- pyrochlore Tm2V2O7: HSE06 mean atomic volume 10.9 Å3/atom
- B20 cobalt monosilicide: r²SCAN mean atomic volume 10.5 Å3/atom
- tetragonal K2AlH5 (P4/mmm): HSEsol mean atomic volume 15.0 Å3/atom
- rhombohedral ScHfVAl3 (R3m): r²SCAN mean atomic volume 17.7 Å3/atom
- Rb2Nb7O18 (P-3m1): r²SCAN mean atomic volume 15.4 Å3/atom
- tetragonal CrTi2O6 (P42/mnm): r²SCAN mean atomic volume 10.1 Å3/atom
- rhombohedral Na2Ca2SiTe (R-3m): r2SCAN+rVV10 mean atomic volume 30.8 Å3/atom
- Ca2MnO4 (Pbam): HSE06 mean atomic volume 11.7 Å3/atom
- trigonal NbTeSe (P-3m1): r2SCAN+rVV10 mean atomic volume 25.2 Å3/atom
- trigonal Sr6Mg2Sb2Te5 (P-3m1): r2SCAN+rVV10 mean atomic volume 34.9 Å3/atom
- Th2CSb (R-3m): r2SCAN+rVV10 mean atomic volume 24.9 Å3/atom
- monoclinic Cu13O7 (C2/m): r2SCAN+U+rVV10 mean atomic volume 12.6 Å3/atom
- orthorhombic Re2MnB6 (Cmcm): r²SCAN mean atomic volume 8.6 Å3/atom
- Y2NF3 (I-42d): r2SCAN+rVV10 mean atomic volume 13.5 Å3/atom
- rhombohedral CuTaO3 (R-3c): r2SCAN+U mean atomic volume 11.1 Å3/atom
- tetragonal Li2Al2GeTe6 (I-42d): r2SCAN+rVV10 mean atomic volume 30.4 Å3/atom
- orthorhombic W10Mo5Tc3SnBi (Amm2), NM calculation: r2SCAN+rVV10 mean atomic volume 16.6 Å3/atom
- triclinic ordered CsSbTe0.5Se1.5 (P-1): r2SCAN+rVV10 mean atomic volume 37.0 Å3/atom
- orthorhombic nickel diphosphide (Pbca): r²SCAN mean atomic volume 13.6 Å3/atom [lab value: NiP2 (C2/c): volume = 14.50 Å³/atom (diffraction)]
- Ni5ZnIn2N2 (I4/mmm): revTPSS mean atomic volume 11.7 Å3/atom
- tetragonal AcRu2Ge2 (P4/nmm): r²SCAN mean atomic volume 19.5 Å3/atom
- Fe3Pd (P4/nmm): r²SCAN mean atomic volume 12.7 Å3/atom [lab value: Fe3Pd (Pm-3m): volume = 13.91 Å³/atom (diffraction)]
- orthorhombic Ti2PbO (Cmcm): r²SCAN mean atomic volume 17.1 Å3/atom
- orthorhombic MgFe6Sn6 (Immm): r²SCAN mean atomic volume 17.2 Å3/atom
- GaAlAs2 (P63mc): r2SCAN+rVV10 mean atomic volume 22.6 Å3/atom
- trigonal Mg3Se2S (P-3m1): r2SCAN+rVV10 mean atomic volume 19.3 Å3/atom
- tetragonal NiPdGe (P4/nmm): r²SCAN mean atomic volume 13.5 Å3/atom
- monoclinic SrCdB8O14 (Pm): r²SCAN mean atomic volume 8.2 Å3/atom
- tetragonal Nb2MoGe (P42/mmc): r²SCAN mean atomic volume 16.3 Å3/atom
- orthorhombic CaFe2Al8Si2 (Cmcm): r²SCAN mean atomic volume 14.8 Å3/atom
- RhIr3GaGe3 (Pm): PBEsol mean atomic volume 15.4 Å3/atom
- monoclinic HfNbO4 (P21): SCAN mean atomic volume 11.2 Å3/atom